DFT results

Formula & Symmetry & Case & experiment & Method & Remark & Result \\
\hline
NiAgCu2Al2 & P4mm & 1 + 1 superlattice & - & PBE & - & volumetric mass density 7.121 g/cc; average nearest-neighbour interatomic distance 2.552 Å; unit-cell edge length a 3.037 Å; c-axis length 8.791 Å; mean bond length at the Ag site for 14-fold coordination 2.884 Å; mean bond length at the Ni site for 14-fold coordination 2.686 Å \\
CsKSn2I6 & #123 & 1 + 1 superlattice & - & PBE & - & formation energy per atom -1.00 eV atom⁻¹ \\
HfZrCoP & Pm & 1 + 1 superlattice & - & PBE & - & formation energy per atom -0.95 eV atom⁻¹ \\
CsCl-type KCl & - & - & KCl (Fm-3m): volume = 31.08 Å³/atom (298 K, diffraction) & RPBE & - & atomic volume 30.7 Å³/atom \\
NbSiCSn & Pmn21 & - & - & PBEsol & - & formation energy per atom 0.19 eV atom⁻¹ \\
GaSe & - & two-dimensional (2D) nanosheet, two layers, turned 180°, Se over a hollow & - & LAK & - & E_vac − E_CBM 3.39 eV \\
Pt2GeSi & Pmn21 & - & - & PBE & - & atomic volume 16.1 Å³/atom \\
rock-salt PbSe & - & - & volume = 28.71 Å³/atom (diffraction) & PW91 & - & atomic volume 29.8 Å³/atom \\
CdBr2 & - & two-dimensional (2D) nanosheet, two layers, parallel, Br over Br & - & rev-vdW-DF2 & - & unit-cell edge length a 3.997 Å; average nearest-neighbour interatomic distance 2.800 Å; distance between the outermost atomic planes 10.18 Å; distance between the centres of the two layers 7.005 Å \\
WS2 & - & two-dimensional (2D) nanosheet, two layers, turned 180°, S over W & - & PET-OMat-S+D3(BJ) (machine-learned potential) & - & bilayer E_bind per unit area 0.512 J/m^2 \\
CrMoNi6 & #11 & 2 + 2 superlattice & - & PBE & not the ground state & formation energy per atom -0.05 eV atom⁻¹ \\
Cs2CdPbBr6 & #123 & 1 + 1 superlattice & - & PBEsol & - & calculated bandgap energy 0.57 eV \\
Zr2CN & #164 & 1 + 1 superlattice & - & WC & - & DOS near E_F (about ±0.4 eV) 0.337 states/eV per atom \\
TiAl & P-3m1 & 2 + 2 superlattice & - & EAM (force field) & doubtful: it relaxed to a cell whose proportions differ from the given one's by over 8% & atomic volume 17.0 Å³/atom \\
Al2B2N2AsP & P3m1 & 3 + 3 superlattice & - & RPBE & - & hole effective mass (harmonic mean over directions) 0.329 mₑ \\
CeCu2SiGe & #107 & - & - & PBEsol & - & atomic volume 16.4 Å³/atom \\
Ti2TaNbRu4 & #123 & 1 + 1 superlattice & - & PBEsol & - & DOS near E_F (about ±0.4 eV) 0.705 states/eV per atom \\
PtAu4 & #166 & - & - & PET-OMat-S (machine-learned potential) & - & atomic volume 17.4 Å³/atom \\
Ag2Cu4SnAu & P3m1 & 2 + 2 superlattice & - & PET-OMAD-S (machine-learned potential) & - & formation energy per atom 0.17 eV atom⁻¹ \\
hexagonal FeTe & - & - & - & r2SCAN & - & calculated bandgap energy 0.00 eV \\
ZrSnS3Te & #3 & 2 + 2 superlattice & - & AM05 & doubtful: it includes the strain energy of another functional's geometry & formation energy per atom -0.58 eV atom⁻¹ \\
Ti2CoRuPt2Cu2 & #47 & 2 + 2 superlattice & - & SevenNet-l3i5 (machine-learned potential) & - & formation energy per atom -0.46 eV atom⁻¹ \\
Zr2CSe MAX phase & - & - & - & LDA & - & DOS near E_F (about ±0.4 eV) 0.244 states/eV per atom \\
ZrTiN2 & P4/nmm & 4 + 4 superlattice & - & vdW-DF-cx & - & calculated bandgap energy 0.00 eV \\
PbHfO3 & #99 & - & - & WC & - & hole effective mass (harmonic mean over directions) 0.554 mₑ \\
Sn2S2TeSe & #156 & 1 + 1 superlattice & - & HSE06 & - & calculated bandgap energy 0.00 eV \\
zinc-blende GaP & - & - & band gap = 2.35 eV (an indirect gap, at 1.3 K) & HSE06@PBE & - & calculated bandgap energy 2.30 eV \\
In2GaAlP4 & #25 & - & - & PBE+D3 & - & hole effective mass (harmonic mean over directions) 0.221 mₑ \\
NiIr & #47 & 3 + 3 superlattice & - & PBE & - & magnetic moment per atom 0.15 μ_B/atom \\
Ge2SbScSe5 & - & two-dimensional (2D) nanosheet, two layers, parallel, Se over Se & - & LDA & doubtful & workfunction 4.04 eV \\
FePdNi2 & #123 & - & - & MACE-MPA-0 (machine-learned potential) & - & Hill shear modulus 90.36 GPa; Young's modulus (Voigt–Reuss–Hill average) 233.3 GPa; elastic stiffness c11 253.5 GPa; elastic stiffness c12 140.2 GPa; elastic stiffness c13 149.8 GPa; elastic stiffness c33 294.4 GPa \\
PdNiGe2 & #26 & - & - & WC & doubtful: it includes the strain energy of another functional's geometry & formation energy per atom -0.43 eV atom⁻¹ \\